1. SrCr$_{7}$O$_{12}$ [#204]: PBE+U highest spin magnetic moment among all atomic sites 3.060 μB
2. NiBr$_{2}$ [#166]: LDA highest spin magnetic moment among all atomic sites 1.254 μB; vs experiment: ordered moment = 2 μB (for Ni)